Benchmark for EuAgSeF (P4/nmm)

### Volume
| source | value | notes |
|---|---|---|
| r2SCAN | 19.72 Å³/atom | calculated |
| BEEF-vdW | 20.91 Å³/atom | calculated |
| PBEsol | 18.79 Å³/atom | calculated |
| SevenNet-0 (machine-learned potential) | 20.22 Å³/atom | calculated |
| SOGGA | 18.44 Å³/atom | calculated |
| HSE06 | 20.25 Å³/atom | calculated |
| PET-OMat-S (machine-learned potential) | 20.07 Å³/atom | calculated |
| SevenNet-l3i5 (machine-learned potential) | 20.29 Å³/atom | calculated |
| expt. | 19.89 Å³/atom | 293 K, diffraction |

### Lattice constant c
| source | value | notes |
|---|---|---|
| PBEsol | 9.108 Å | calculated |
| expt. | 9.218 Å | powder, Rietveld refinement |
| expt. | 9.218 Å | 293 K, diffraction |

### Band gap
| source | value | notes |
|---|---|---|
| LDA+U | 0.46 eV | calculated |
| SOGGA | 0.00 eV | calculated |
| HSE06 | 1.15 eV | calculated |
| MGGAC | 0.00 eV | calculated |
| PBEsol+U | 0.49 eV | calculated |
| LDA (VWN) | 0.00 eV | calculated |
| r²SCAN+SOC | 0.00 eV | calculated |
| PBEsol+SOC | 0.00 eV | calculated |
| PBEsol | 0.00 eV | calculated |
| BEEF-vdW | 0.00 eV | calculated |
| r2SCAN | 0.00 eV | calculated |
| expt. | 2.11 eV | powder, diffuse reflectance spectroscopy |